First-principles data

With PBE+D3, we obtain for PICl₆ [P1] a ΔHf of -0.6 eV/atom.
With DFT (r2SCAN), we obtain for AlSiCN [P3m1] a ΔHf of -0.9 eV/atom.
Calculations on KCuMnS₂ [Cccm] with DFT (PBE) yield a ΔHf of -0.8 eV/atom.
Experiment gives MgSe (Fm-3m) a formation enthalpy of -293 kJ/mol, or -1.52 eV/atom (powder, tabulated experimental enthalpy). With r²SCANh, we obtain for zinc blende MgSe a ΔHf of -1.5 eV/atom.
Calculations on EuZrSe₃ [Pnma] with DFT (r2SCAN) yield a ΔHf of -1.9 eV/atom.
Calculations on Y₃BiSe₆ [P2₁/m] with r²SCAN+rVV10 yield a ΔHf of -1.7 eV/atom.
Calculations on Ti₂GeO₆ [C2] with hybrid DFT (HSE06) yield a ΔHf of -2.6 eV/atom.
With r²SCAN+rVV10, we obtain for Tl₃AuSe₂ [R3̄c] a ΔHf of -0.3 eV/atom.
With DFT (r2SCAN), we obtain for Mg3Rh [P-1] a ΔHf of -0.3 eV/atom.
With vdW-DF3-opt2, we obtain for Ge₂SeS [P2₁/m] a ΔHf of -0.3 eV/atom.
With DFT (r2SCAN), we obtain for NaBa₂VO₅ [I4cm] a ΔHf of -2.7 eV/atom.
With DFT (r2SCAN), we obtain for Ti₃Rh₂Cd₃ [P6̄2m] a ΔHf of -0.4 eV/atom.
Experimentally, SiS2 (Ibam) has a formation enthalpy of -250.6 kJ/mol (298 K). With r²SCAN+rVV10, we obtain for orthorhombic SiS₂ a ΔHf of -0.7 eV/atom.
With r²SCAN+U, we obtain for MnSiO4 [Cmmm] a ΔHf of -2.4 eV/atom.
With hybrid DFT (HSE06), we obtain for BiB₂AsO₆ [P2₁] a ΔHf of -1.8 eV/atom.
With DFT (r2SCAN), we obtain for Mn2Co4InSb [P4/mmm] a ΔHf of -0.1 eV/atom.
Calculations on Tl₂ZnGeTe₄ [I4̄2m] with r²SCAN+rVV10 yield a ΔHf of -0.3 eV/atom.
With DFT (r2SCAN), we obtain for InVMoO₇ [R3m] a ΔHf of -2.2 eV/atom.
Calculations on TlOCl [R3̄m] with DFT (r2SCAN) yield a ΔHf of -0.8 eV/atom.
Calculations on Sr₁₄(O₂)₁₅ [P1̄] with DFT (r2SCAN) yield a ΔHf of -2.0 eV/atom.
Calculations on Ni₃Ga [Pm3̄m] with DFT (LDA) yield a ΔHf of -0.3 eV/atom.
With DFT (r2SCAN), we obtain for Cs₂AgScF₆ [Fm3̄m] a ΔHf of -3.2 eV/atom.
Calculations on Sr2MnP2 [Ibam] with DFT (r2SCAN) yield a ΔHf of -1.2 eV/atom.
With DFT (r2SCAN), we obtain for Gd₂C [Fd3̄m] a ΔHf of -0.3 eV/atom.
Calculations on Bi3AlO6 [R3] with r²SCAN+rVV10 yield a ΔHf of -1.7 eV/atom.
Calculations on SrNiSn [P21/c] with DFT (r2SCAN) yield a ΔHf of -0.5 eV/atom.
Calculations on TaVW₂B₆ [I4₁md] with DFT (r2SCAN) yield a ΔHf of -0.6 eV/atom.
With DFT (r2SCAN), we obtain for Hf₆SnSi₂ [P6̄] (spin polarization neglected) a ΔHf of -0.6 eV/atom.
Calculations on CsKZrF₆ [P3m1] with DFT (r2SCAN) yield a ΔHf of -3.7 eV/atom.
With r²SCAN+U+rVV10, we obtain for RuMoCl₆ [R32] a ΔHf of -1.0 eV/atom.
With DFT (r2SCAN), we obtain for Ti2CuBe3 [R-3m] a ΔHf of -0.2 eV/atom.
Calculations on Cs4Mn3F12 [P2/m] with r²SCAN+U yield a ΔHf of -2.9 eV/atom.